DFT results

crystal	symmetry	system	theory	volume [A^3/atom]	experimental value
CdHgSe2	I-42d, #122	-	Stillinger-Weber (force field)	27.9	-
GeHfO3	R3m	-	DFT-PBEsol	14.0	-
Hf3ZrSn2	P-4m2, #115	under biaxial strain of -1.5% in the (001) plane	SCAN+rVV10	21.4	-
La2Ag5PtAl4	Cmmm, #65	-	DFT-r2SCAN	20.0	-
Na2TlSbSe4	I-42m	-	DFT-PBEsol	29.5	-
Hf3S2SeTe3	R3, #146	under biaxial strain of -2% in the (0001) plane	rVV10	26.8	-
BaIrGe3	Fmm2, #42	-	SOGGA11	21.6	-
Ca2FeCo3Si4	C222, #21	-	DFT (LDA)	14.3	-
AlTaO4 (aluminum tantalate)	F-43m, #216	-	DFT-r2SCAN	23.7	AlTaO4 (C2/m): volume 11.73 Å³/atom (diffraction)
Sc2Pt4Cu2B	I4/mmm, #139	-	DFT-r2SCAN	14.6	-
V3W	Fm-3m, #225	-	DFT-r2SCAN	13.9	-
GaAl2P3	Imm2	+2% uniaxial strain along [100]	GFN1-xTB (tight binding)	21.9	-